Calculated properties

| crystal | symmetry | case | method | remark | result | observed |
|---|---|---|---|---|---|---|
| monoclinic NaOH | P21/m | +2% biaxial strain in the (001) plane | GGA-PBEsol | - | unit-cell parameter a 3.475 angstrom; cell parameter along the b axis 3.438 angstrom; c 5.618 angstrom; density 2.077 g/cm^3; average nearest-neighbor distance 1.413 angstrom; shortest center-to-vertex distance in the H coordination polyhedron 0.978 angstrom | unstrained NaOH (Cmcm): density = 2.03 g/cm³ |
| InAl | R-3m | - | GGA-PBE | doubtful: the k-mesh, or the interpolation on it, may be too coarse | average DOS within approximately ±0.2 eV of the Fermi level 0.445 states/eV per atom; Fermi-surface average of vF 13.39 10⁵ m/s | - |
| ScNbO4 (scandium orthoniobate) | I-4m2, No. 119 | - | GGA-PBEsol | doubtful | conduction-band effective mass 0.47 m_0 | - |
| ZrSiO4 (zirconium orthosilicate) | Cmmm, No. 65 | P = 12 GPa | HSEsol | - | computed minimum direct band gap 3.158 eV | - |
| CdSr3F8 | Pm-3m, No. 221 | - | HSE06@PBE | - | computed band gap 6.83 eV | - |
| AgAlPt3O8 | R3m | +2% biaxial strain in the (0001) plane | GGA-PBEsol | - | average volume per atom 11.9 Å³/atom | - |
| ordered Na0.5Li0.5S | P3m1, No. 156 | - | TPSS | - | computed band gap 1.28 eV | - |
| ordered CdSe0.5Te0.5 | P3m1, No. 156 | - | AM05 | - | G_Hill 13.51 GPa; E_Hill 36.93 GPa; elastic stiffness c11 63.32 GPa; elastic stiffness c12 39.15 GPa; elastic stiffness c13 33.83 GPa | - |
| InN (indium(III) nitride) | - | - | HSE03 | - | computed minimum direct band gap 0.391 eV | band gap = 0.7 eV (approximate) |
| hexagonal yttrium(III) oxide | P-3m1, No. 164 | - | GGA-PBE | - | bulk modulus K 140 GPa | Y2O3 (Ia-3): bulk modulus = 145 GPa |
| K | Im-3m | - | AM05 | - | average DOS within approximately ±0.2 eV of the Fermi level 0.656 states/eV per atom; Fermi-surface average of vF 9.000 10⁵ m/s; G_Hill 3.05 GPa; E_Hill 8.02 GPa; elastic stiffness c11 9.86 GPa; elastic stiffness c12 5.81 GPa | shear modulus = 0.9 GPa (Voigt-Reuss-Hill average of measured elastic constants), Young's modulus = 3.53 GPa (bcc, 90 K), C11 = 3.7 GPa (300 K), C12 = 3.14 GPa (A2, single crystal, 298 K, adiabatic) |
| Li3Ta2NbO9 | P-3m1 | - | SevenNet-l3i5 (machine-learned potential) | - | min. optical phonon freq. at Γ (imag. as negative) -195.2 1/cm | - |
| Nb5HfN6 | P-6m2, No. 187 | uniaxially strained by +2.4% along [11-20] | LDA | - | computed band gap 0.00 eV | - |
| Sn2PbSeTe2 | P3m1 | - | GGA-PBEsol | - | formation energy -0.37 eV atom⁻¹ | - |
| rock-salt chromium mononitride | - | - | GGA-PBEsol | not the ground state; doubtful | spin polarization near the Fermi level 56.17 % | - |
| Pb3FeLa5 | P6_3/mcm, No. 193 | - | GGA-PBE | - | net magnetization 0.00 μ_B/atom | - |